Simulation summary

Task: estimate the PBEsol result for VPdS2 (P-6m2).
Answer: cell volume per atom 15.2 Å^3/atom

Q: What does r2SCAN give for ScP (P-6m2)?
A: The cell volume per atom is 19.6 Å^3/atom.
When ScP (Fm-3m) is measured, the volume is 18.74 Å³/atom (diffraction).

Task: estimate the PBEsol result for MnNi2Ga3 (P4/mmm, #123) (remark: not the ground state).
Answer: cell volume per atom 12.1 Å^3/atom

Q: What does PET-OMat-S (machine-learned potential) give for Pb2HgSTe2 (I4/mmm, #139) (4.5 GPa)?
A: The cell volume per atom is 29.1 Å^3/atom.